Calculated properties

The (010) surface of BaSeO3 in P21/m (8.5 Å film) was studied in DFT-PBEsol, where its avg. NN distance r_NN equals 1.899 Å, its z_max − z_min of the slab's atomic positions equals 8.006 Å and its closest atom–atom distance equals 1.689 Å.

PbSi9 (11-20) in R3m (thickness t = 5.9 Å) was studied in DFT (r2SCAN), where its electron affinity equals 3.9 eV.

Within DFT-PBEsol, the (110) surface of B2 CoAl in Pm-3m (10.0 Å film) is found to have a γ_surf of 2.4 J/m2.

Within DFT-PBEsol, ilmenite CdSnO3 (11-20) (thickness t = 8.2 Å) is found to have an avg. NN distance r_NN of 2.066 Å, a z_max − z_min of the slab's atomic positions of 7.401 Å and a closest atom–atom distance of 1.991 Å.

The (11-20) surface of Al2PAs in R3m (5.9 Å film) was studied in PBEsol+D3(BJ), where its electron affinity equals 5.2 eV.

Within DFT-PBE, PtPdSi2 (010) in Pmc21 (thickness t = 12.2 Å) is found to have a DOS within ~0.2 eV of E_F of 0.479 states/eV per atom.

MgZnGa4O8 in F-43m was studied in DFT-PBEsol, where its average volume per atom equals 10 Å^3/atom.

A free-standing 2D crystal of BiSb3Te6 in Cm (3-layer) was studied in hybrid DFT (HSE06), where its calculated E_g^dir equals 0.513 eV. Experimentally, bulk BiSb3Te6 (alloy, R-3m) has a band gap of 0.17 eV (FTIR absorption edge).

RbLiS (100) in P4/nmm (thickness t = 13.1 Å) was studied in HSE06@PBE, where its electron affinity equals 1.3 eV.

Within DFT-PBEsol, a neutral Te monovacancy (V(Te)) in paratellurite (TeO2) (O-rich environment, 24 atoms per supercell) is found to have a ΔE_f of 2.0 eV.

Within DFT-PBE, PdPt3SiGe3 in I4mm is found to have a formation energy per atom of -0.4 eV/atom.

Within hybrid DFT (HSE06), marcasite-type OsSb2 is found to have a calculated E_g^dir of 1.400 eV.

Ge7C in P3m1 was studied in DFT (LDA), where its DOS within ~0.4 eV of E_F equals 0.126 states/eV per atom.

Fe3PtPd2 (110) in P4/mmm (thickness t = 3.8 Å) was studied in DFT-PBEsol, where its electron work function equals 4.6 eV.

Within DFT-PBE, TlCl (001) in Fm-3m (thickness t = 16.3 Å) is found to have an electron affinity of 2.8 eV.

Within DFT-PBEsol, Pb substituting for In in Cu2InGaO4 in P-3m1 (1 in 4) is found to have an a-axis length of 3.164 Å, a c-axis length of 11.62 Å, a doped-site bond distance d_avg, averaged over the 6 nearest neighbours of 2.277 Å and a change in cell volume per atom of 2.334 %.